Calculated properties

Q: What does DFT-PBEsol give for a B1 InN(001) slab (11.8 Å slab)?
A: The density of states within about 0.2 eV of the Fermi level is 0.097 states/eV per atom.

Q: What does DFT (LDA) give for the (0001) surface of C40 VSi2 (P6222) (6.3 Å film) (remark: doubtful)?
A: The work function is 4.59 eV.
In experiments on VSi2 (P6422), the work function is 4.63 eV (photoemission in ultrahigh vacuum).

Q: What does vdW-DF-cx give for a two-dimensional crystal of BiSbSe2Te (No. 12) (2 monolayers)?
A: The electron affinity is 4.83 eV.

Q: What does DFT-PBE give for GeSi3O8 (Cmmm)?
A: The volume is 8.4 Å³/atom.

Task: estimate the DFT-PBE result for the neutral v_O defect (site 1 of 6) in Ti2ZrPb3O9 (No. 99) (supercell size: 30 atoms).
Answer: mean outward shift of the defect site's first shell of neighbours 0.011 Å and largest shift of a host atom 0.202 Å

Q: What does PET-MAD-S 1.6 (machine-learned potential) give for GaAl3P4 (No. 215)?
A: The highest zone-centre vibration of the computed cell is 430.5 cm⁻¹ and the energy of mixing from AlP and GaP in the F-43m structure is 0.633 meV/atom.

Task: estimate the DFT-PBEsol result for Hf2GeSiO8 (No. 119).
Answer: lattice constant a 6.632 Å, lattice constant c 6.105 Å, density 7.243 g/cm³, mean distance to the nearest neighbour 1.761 Å and mean distance from Ge to its 4 nearest neighbours 1.740 Å

Task: estimate the PBE+D3(BJ) result for face-centered cubic Au.
Answer: density of states within about 0.4 eV of the Fermi level 0.285 states/eV per atom

Task: estimate the DFT (r2SCAN) result for Nb2SrPbO6 (No. 65).
Answer: density of states within about 0.4 eV of the Fermi level 0.301 states/eV per atom

Task: estimate the PET-OMAD-S (machine-learned potential) result for a C40 NbSi2(0001) slab (No. 180) (8.8 Å slab).
Answer: surface energy 2.13 J/m2

Q: What does DFT-PBEsol give for Cd substituting for Sc in ScSbO4 (I-4) (1 in 8)?
A: The substitution energy is 8.47 eV.

Task: estimate the DFT-PBEsol result for the Hg_Tl defect in TlMg2Ba (No. 225) (substituted fraction x = 1/8).
Answer: density of states within about 0.4 eV of the Fermi level 0.408 states/eV per atom

Q: What does DFT-PBE give for HfAgRbTe3 (No. 11)?
A: The volume is 33.6 Å³/atom.
As measured, HfAgRbTe3 (P21/m) has a volume of 31.51 Å³/atom (diffraction).

Q: What does DFT-PBE give for a Ge2Si(001) slab (No. 63) (9.9 Å layer with hydrogen surface passivation)?
A: The electron affinity is 3.93 eV.

Task: estimate the DFT (LDA) result for a Sn2GeSi(11-20) slab (No. 160) (8.6 Å layer with hydrogen surface passivation) (remark: doubtful: it includes the strain energy of another functional's geometry).
Answer: surface energy relative to the bulk and H2 molecules 0.206 J/m²

Task: estimate the DFT (LDA) result for the Au_Tl defect (next to 8 Sc and 4 V) in Tl2V3Sc3C2 (No. 115) (Au doping level: 25%).
Answer: density of states within about 0.4 eV of the Fermi level 0.769 states/eV per atom, spin polarisation near the Fermi level 5.96 %, net spin moment of the cell 4.845 μB and largest spin moment on one atom 0.872 μB